Ta₂₄Y₇TlN₄₈ [Cm, monoclinic] was studied in r2SCANh, where its calculated energy gap equals 1.46 eV.
Within HSE06 hybrid DFT, Zr₃La₄O₁₂ [R3̄, rhombohedral] is found to have a calculated energy gap of 5.55 eV.
Within HSE06 hybrid DFT, stannite-type SnFeCu₂Se₄ is found to have a calculated energy gap of 1.03 eV. Measurements on SnFeCu2Se4 (stannite, I-42m) find an optical gap of 1.05 eV (approximate, film grown at 350 C, UV-visible spectrophotometry).
Bi₂Se₃O₁₀ [C2/c, monoclinic] was studied in DD-r2SCANH with spin-orbit coupling, where its calculated energy gap equals 5.46 eV.
Ag₂CO₃ [P31c, trigonal] was studied in HSE06 hybrid DFT, where its calculated energy gap equals 2.32 eV. Experiment gives Ag2CO3 (monoclinic, P21/m) a band gap of 2.5 eV.
Within HSE06 hybrid DFT, AgNa₂F₄ [P2₁/c, monoclinic] is found to have a calculated energy gap of 3.07 eV.
BaMg2Sb2 [P-3m1] was studied in HSE06 with spin-orbit coupling, where its calculated energy gap equals 1.14 eV.
NaCl-type AgF was studied in HSE06 hybrid DFT, where its calculated energy gap equals 1.36 eV. As measured, it has a band gap of 2.8 eV.
Ta₂Sm₂O₇Cl₂ [C2/m, monoclinic] (start: r²SCAN) was studied in GW (G₀W₀@r2SCAN) (remark: 4f levels left out), where its calculated energy gap equals 5.16 eV.
Rh₂NiYB [P4/mmm, tetragonal] was studied in r2SCAN meta-GGA, where its calculated energy gap equals 0.00 eV.
AlGaGd [P6̄m2, hexagonal] was studied in r2SCAN meta-GGA, where its calculated energy gap equals 0.00 eV.
Within r2SCAN0, VSn₈Hf₇F₄₈ [I4/mmm, tetragonal] is found to have a calculated energy gap of 3.68 eV.
Within HSE06 hybrid DFT, delafossite FeCuO₂ is found to have a calculated energy gap of 1.61 eV. In the lab, it shows a band gap of 1.15 eV (optical).
AgAsO₃ [R3̄, rhombohedral] was studied in DD-r2SCANH with spin-orbit coupling, where its calculated energy gap equals 3.01 eV.
Er₂Ra₃O₅Br₂ [I4/mmm, tetragonal] was studied in HSE06 hybrid DFT (remark: 4f levels left out), where its calculated energy gap equals 5.23 eV.
InNi₄U [F4̄3m, cubic] was studied in r2SCAN meta-GGA, where its calculated energy gap equals 0.00 eV.
Within DD-r2SCANH with spin-orbit coupling, Bi₂GeO₅ [Cmc2₁, orthorhombic] is found to have a calculated energy gap of 4.19 eV. When Bi2GeO5 (orthorhombic, Cmc21) is measured, the optical gap is 3.35 eV (powder, nanostructure, from absorption edge near 370 nm, nanosheet microflowers, UV-vis diffuse reflectance).
Within HSE06 hybrid DFT, MgZrN2 [I41/amd] is found to have a calculated energy gap of 1.59 eV.
YFeSi [P4/nmm] was studied in r2SCAN+rVV10, where its calculated energy gap equals 0.00 eV.
CsHg2 [Imma] was studied in r2SCAN+rVV10, where its calculated energy gap equals 0.00 eV.
Within r2SCAN meta-GGA, CdMg₄Se₅ [P3m1, trigonal] is found to have a calculated energy gap of 2.18 eV.
VSe7F48 [R-3] was studied in HSE06+D3, where its calculated energy gap equals 1.21 eV.
Within HSE06 hybrid DFT, La₂SiO₅ [P2₁/c, monoclinic] is found to have a calculated energy gap of 6.23 eV. Experiment gives it an optical gap of 4.94 eV (undoped, indirect Tauc plot, diffuse reflectance).
Cd₃Te₂S [P3m1, trigonal] was studied in an optimally tuned hybrid with spin-orbit coupling, where its calculated energy gap equals 1.13 eV.
Within HSE06 hybrid DFT, InNaO₂ [R3̄m, rhombohedral] is found to have a calculated energy gap of 3.65 eV. Experimentally, InNaO2 (R-3m) has a band gap of 3.9 eV (powder).
Within r2SCAN meta-GGA, InBi₃S₆ [R3m, rhombohedral] is found to have a calculated energy gap of 1.37 eV.
Within HSE06 hybrid DFT, Os₂Ge [Pnma, orthorhombic] is found to have a calculated energy gap of 0.00 eV.
Lu₂Te₅O₁₃ [P1̄, triclinic] was studied in HSE06 hybrid DFT, where its calculated energy gap equals 4.21 eV.
CaCd3Zn8Te12 [P1] was studied in HSEsol, where its calculated energy gap equals 2.01 eV.
Sn₂Ra₃S₇ [P2₁/c, monoclinic] was studied in HSE06 hybrid DFT, where its calculated energy gap equals 3.18 eV.
BaZn(BO3)F [P-6] was studied in HSE06 hybrid DFT, where its calculated energy gap equals 5.47 eV. In experiments on BaZn(BO3)F (P-6), the optical gap is 5.56 eV (UV cut-off).
Ti₇HfBa₈O₂₄ [I4mm, tetragonal] was studied in HSE06 hybrid DFT, where its calculated energy gap equals 3.34 eV.